First-principles data

MgScSe2I (space group I-4m2, no. 119)
functional: r²SCANh
theoretical lowest direct bandgap: 2.894 eV

CsCl-type LaHg
functional: PBE+rVV10L
remark: without LO-TO splitting
top zone-centre optical mode: 76 1/cm

LaOs3Pb2 (space group P6/mmm, no. 191), under 3 GPa
functional: PW91
theoretical band-gap energy: 0.0 eV

alpha-titanium (space group P63/mmc, no. 194)
functional: DFT (PBEsol)
mean atomic volume: 17 A^3/atom
lab value: volume = 17.64 Å³/atom (diffraction)

TiVMnNi (space group P4mm, no. 99)
functional: DFT (PBEsol)
mean atomic volume: 12 A^3/atom

wurtzite InSb (space group P63mc)
functional: DFT-LDA
remark: without LO-TO splitting
top zone-centre optical mode: 180 1/cm
lab value: InSb (zinc blende, F-43m): highest zone-centre phonon = 180 cm⁻¹ (Raman spectroscopy)

Co4HfZrSi4 (space group Cmmm, no. 65), [001]–[100] shear strain: +6.75%
functional: DFT (PBEsol)
average nearest-neighbor distance: 2.328 Å
distance from hafnium to the closest atom in its first coordination shell: 2.861 Å
distance from hafnium to the furthest atom in its first coordination sphere: 3.098 Å

InGaNSb (space group P2221, no. 17)
functional: PW91
N(E) within ~0.2 eV of E_F: 0.382 states/eV per atom

BaSrTi2O6 (space group P4/mmm), -0.8% uniaxial strain along [110]
functional: DFT (PBEsol)
mean ε_trans: 0.190 %

NaLaTi2S6 (space group P4/mmm, no. 123)
functional: DFT (PBEsol)
N(E) within ~0.2 eV of E_F: 0.210 states/eV per atom

AgIn (space group P4/mmm), +1.2% biaxial strain in the (001) plane
functional: r²SCAN+D4
mean atomic volume: 20 A^3/atom

Bi3SbSeTe5 (space group Cm)
functional: PET-OMat-S+D3(BJ) (machine-learned potential)
B_0: 36 GPa

Ga4P3N (space group Amm2)
functional: DFT-LDA
remark: without LO-TO splitting
top zone-centre optical mode: 506 1/cm

SnGeSi2O8 (space group Pmmm, no. 47)
functional: MACE-MPA-0+D3(BJ) (machine-learned potential)
softest optical mode frequency at q = 0 (negative if unstable): 109.8 1/cm

ordered KCl0.5Br0.5 (space group R-3m, no. 166), -1% equibiaxial strain in (0001)
functional: DFT (PBEsol)
strain component in the direction normal to (0001): 1.096 %

MgZnSnSiO6 (space group R3)
functional: MACE-MPA-0 (machine-learned potential)
mean atomic volume: 10 A^3/atom

VNbN2 (space group P-3m1, no. 164)
functional: DFT-LDA
N(E) within ~0.2 eV of E_F: 0.445 states/eV per atom
Fermi velocity averaged over the Fermi surface: 2.796 10⁵ m/s
Hill shear modulus: 216.8 GPa
E_VRH: 540.6 GPa
elastic modulus C11: 538.2 GPa
elastic modulus C12: 257.0 GPa

Mg2GeSiN4 (space group I-4, no. 82), under 10 GPa
functional: PET-OMat-S (machine-learned potential)
mean atomic volume: 11 A^3/atom

Rb2WBr6 (space group Fm-3m)
functional: DFT (PBEsol)
B_0: 15 GPa

HfZrO4 (space group P-4m2), -2% biaxial strain in the (001) plane
functional: HSE06@PBE
theoretical lowest direct bandgap: 6.476 eV

HfZrSi3 (space group Cc, no. 9)
functional: DFT (PBE)
N(E) within ~0.2 eV of E_F: 0.475 states/eV per atom

cubic Laves phase HfZn2
functional: vdW-DF-cx
remark: without LO-TO splitting
top zone-centre optical mode: 289 1/cm

CdGe2I6 (space group P-3m1, no. 164)
functional: rVV10
B_0: 20 GPa

gallium monosulfide (space group P-6m2, no. 187), -1.5% equibiaxial strain in (0001)
functional: PBE+D3(BJ)
elastic strain energy: 4.543 meV per atom
average in-plane stress (σ_xx + σ_yy)/2 (tensile > 0): -2.157 GPa